Calculated properties

Calculations on BaScGeF (P4/nmm) (+2% biaxial strain in the (110) plane, other dimensions held) with GGA-PBEsol (remark: without LO-TO splitting) yield a highest zone-center phonon of 248 cm-1. Calculations on trigonal In2GaTe2Se (P-3m1, #164) (-1.5% biaxial strain in the (11-20) plane) with HSE yield a calculated band gap of 0.00 eV. Calculations on RuAl2 (P4/mmm) with HSE yield a formation energy of -0.65 eV/atom. With HSE12s, we obtain for rhombohedral Ga2Al2PN3 (R3m, #160) a calculated band gap of 0.00 eV. Calculations on tetragonal bismuth oxyselenide (I4/mmm, #139) (+3% biaxial strain in the (100) plane, other dimensions held) with GLLB-SC yield a calculated band gap of 1.24 eV. With GGA-PBEsol, we obtain for Cs2CdGeS4 (I-4) an elastic constant C13 of 19.05 GPa, an elastic constant C33 of 26.91 GPa, an elastic constant C44 of 9.98 GPa, a Poisson's ratio (Hill average) of 0.335, a longitudinal speed of sound in a polycrystal of 3.201 km/s and a transverse speed of sound in a polycrystal of 1.596 km/s. In experiments on NaMgAs (P4/nmm), the volume is 23.26 Å³/atom (diffraction). With r²SCAN, we obtain for NaMgAs (R-3m) a volume of 23.1 Å³/atom. With PBEsol+D3(BJ), we obtain for In2AlGaTe6 (P1) (remark: doubtful: it includes the strain energy of another functional's geometry) a formation energy of -0.22 eV/atom. With PET-OMat-S (machine-learned potential), we obtain for tetragonal GaB2N2P (I-4m2, #119) (+2.4% biaxial strain in the (001) plane) a lowest optical phonon at the zone centre (negative if imaginary) of 195.2 cm⁻¹. Calculations on Rb2TlInO4 (P2/m) (-2% biaxial strain in the (010) plane) with r²SCAN0 yield a calculated band gap of 3.49 eV. Calculations on cubic AuRhCuZn (F-43m, #216) with MS2 yield a calculated band gap of 0.00 eV. With LAK, we obtain for cubic silver (Fm-3m, #225) (+3% biaxial strain in the (111) plane, other dimensions held) a resistivity times mean free path, ρλ (in the basal plane) of 9.451 10⁻¹⁶ Ω m², a resistivity times mean free path, ρλ (along c) of 9.428 10⁻¹⁶ Ω m², an energy relative to the unstrained cell of 15.72 meV/atom and a mean in-plane stress, positive in tension of 3.829 GPa. With GGA-PBEsol, we obtain for cubic BaPt4Mg (F-43m, #216) a bulk modulus of 144 GPa. With HSE, we obtain for HgAs2 (Pna21) a shear modulus (Hill average) of 24.21 GPa, a Young's modulus (Hill average) of 62.10 GPa, a highest zone-centre vibration of the computed cell of 268.6 cm⁻¹, a Poisson's ratio (Hill average) of 0.283, a longitudinal speed of sound in a polycrystal of 3.364 km/s and a transverse speed of sound in a polycrystal of 1.851 km/s. With MS0, we obtain for tetragonal La2PtNiB2N2 (P-4m2, #115) a volume of 13.5 Å³/atom. With r²SCAN, we obtain for tetragonal Ba10MgCd (I4/mmm, #139) a volume of 57.7 Å³/atom. With LDA, we obtain for Ba2CdSeO6 (Fm-3m) a bulk modulus of 142 GPa. Calculations on cubic cuprous oxide (Pn-3m, #224) (+1% biaxial strain in the (110) plane) with GGA-PBEsol yield a lowest optical phonon at the zone centre (negative if imaginary) of 65.43 cm⁻¹. Calculations on trigonal CdAgCl3 (P-31m, #162) with r²SCAN yield a volume of 24.9 Å³/atom. With r²SCAN, we obtain for rhombohedral KHfTe2 (R3m, #160) a calculated band gap of 0.00 eV. With TPSSh, we obtain for rhombohedral Sn2Ge2SSe3 (R3m, #160) (+1.5% uniaxial strain along [11-20]) a calculated band gap of 0.47 eV. Calculations on monoclinic CoCu2Ni (C2/m, #12) with OFR2 yield a density of states within about 0.4 eV of the Fermi level of 0.855 states/eV per atom, a spin polarisation near the Fermi level of -42.72 % and a largest spin moment on one atom of 1.666 μB. Calculations on rhombohedral Al2AsSb (R3m, #160) with HSE yield a calculated smallest direct gap of 1.147 eV. Calculations on tetragonal LuCo2BGe (I4mm, #107) with GGA-PBEsol yield a volume of 12.5 Å³/atom. Calculations on LaCoZn (P-6m2) (on the lattice of LaIrZn) with r²SCAN+SOC (remark: doubtful: the cells may be in different spin or electronic states, so their differences needn't come from the stated change) yield a magnetic moment of 0.34 μB/atom. With PET-MAD-S 1.6 (machine-learned potential), we obtain for Sc3PtZn3Si2 (P-62m) a formation energy of -0.83 eV/atom. Calculations on orthorhombic KLa2F7 (Cmmm, #65) with GGA-PBEsol yield a lowest optical phonon at the zone centre (negative if imaginary) of -72.68 cm⁻¹, a mean electronic relative permittivity of 2.196 and a long-wavelength refractive index (mean over directions) of 1.482. With GGA-PBEsol, we obtain for tetragonal LiIn3Mn4Sn4 (I4mm, #107) a magnetic moment of 0.94 μB/atom. Calculations on tetragonal Ba2Sr2P2O (I4/mmm, #139) with r²SCAN yield an electron effective mass of 0.27 m_e. With GGA-PBEsol, we obtain for tetragonal PtPdNi2Si2 (P4mm, #99) (-1.6% uniaxial strain along [001]) a density of states within about 0.2 eV of the Fermi level of 0.147 states/eV per atom, a Drude plasma energy (mean over directions) of 3.639 eV, a Drude plasma energy (in the basal plane) of 3.774 eV, a Drude plasma energy (along c) of 3.353 eV, a resistivity times mean free path, ρλ (mean over directions) of 26.68 10⁻¹⁶ Ω m² and a resistivity times mean free path, ρλ (in the basal plane) of 24.70 10⁻¹⁶ Ω m². With revTPSS, we obtain for hexagonal NaCuS (P-6m2, #187) a volume of 18.1 Å³/atom. Calculations on tetragonal Sc2ZnGa (P4/mmm, #123) with SG4 yield a bulk modulus of 85 GPa.